First-principles data

[DFT-LDA] ZrHfO4 (Pmmn, #59), on the lattice of ZrTiO4: hole mass (harmonic mean over directions) = 0.993 m_e
[HSE06 hybrid DFT] BaPb3Al2Nb2O12 (I4mm): theoretical band gap = 2.10 eV
[GFN1-xTB (tight binding)] ZrS2, 2D sheet, +2.4% uniaxial strain in its plane, at right angles to a shortest lattice vector: theoretical band gap = 1.03 eV
[DFT-LDA] rock salt HfN: volume = 11.1 Å³ per atom [measured: volume = 11.53 Å³/atom (diffraction)]
[DFT (PBE)] Hf3TiS8, sheet, +1% biaxial strain in its plane: ionization potential = 6.23 eV
[r2SCAN meta-GGA] MnCoPd2 (Pmmm), +2.4% biaxial strain in the (100) plane: net magnetic moment = 1.70 μB per atom
[DFT (PBEsol)] FeGaO2Cl2, sheet: lattice constant a = 3.290 Å, lattice constant b = 3.690 Å, mean distance to the nearest neighbour = 2.058 Å, height between the outermost atoms = 5.182 Å
[MACE-MPA-0 (machine-learned potential)] Co4HfZrSi4 (C2/m, #12), +1% biaxial strain in the (010) plane: volume = 13.7 Å³ per atom